With DFT (r2SCAN), we obtain for HfAu3 [Pmmn] a unit cell dimension a of 4.825 Å, a b of 6.060 Å and a c of 4.915 Å.
Calculations on BBi3O9Te [P63, no. 173] with RPBE yield a unit cell dimension a of 9.096 Å and a c of 6.008 Å. As measured, it has a = 8.751, c = 5.898 Å (293 K, diffraction).
With DFT-PBE, we obtain for K2O2 (dipotassium peroxide) [Cmce, no. 64] a unit cell dimension a of 6.809 Å, a b of 7.055 Å and a c of 6.557 Å. Experiment gives it a = 6.736, b = 7.001, c = 6.479 Å (diffraction, on the paper's own axes).
With DFT-PBE, we obtain for Cr7C3 [Pnma] a unit cell dimension a of 4.503 Å, a b of 6.899 Å and a c of 12.072 Å. In the lab, it shows a = 4.526, b = 7.01, c = 12.142 Å (diffraction, on the paper's own axes).
With hybrid DFT (HSE06), we obtain for YCu [Pm-3m] a unit cell dimension a of 3.493 Å. Measurements on it find a = 3.476 Å (CsCl type, 298 K).
With r2SCAN+D4, we obtain for TmZn [Pm-3m] a unit cell dimension a of 3.479 Å. Measurements on it find a = 3.51 Å.
Calculations on Pr3Ga3Ge2O10S3 [P-62c] with SCAN yield a unit cell dimension a of 10.089 Å and a c of 7.395 Å.
With vdW-DF2, we obtain for L12 LuPd3 a unit cell dimension a of 4.213 Å. In the lab, it shows a = 4.036 Å (diffraction).
Calculations on full-Heusler Co2GeMn with rev-vdW-DF2 yield a unit cell dimension a of 5.696 Å. As measured, it has a = 5.74 Å (L2_1 Heusler).
Calculations on orthorhombic perovskite silver niobium oxide [Pbcm, no. 57] with DFT (r2SCAN) yield a unit cell dimension a of 5.571 Å and a c of 15.580 Å. Experiment gives it a = 5.546, b = 5.603, c = 15.636 Å (292 K, diffraction, on the paper's own axes).
Calculations on FeSi-type GaPd with rVV10 yield a unit cell dimension a of 5.007 Å. Measurements on it find a = 4.896 Å (cubic P2_13, single crystal, single-crystal X-ray diffraction).
With RPBE, we obtain for C15 ZrZn2 [Fd-3m] a unit cell dimension a of 7.474 Å. As measured, ZrZn2 (Fd-3m) has a = 7.396 Å (C15 Cu2Mg type).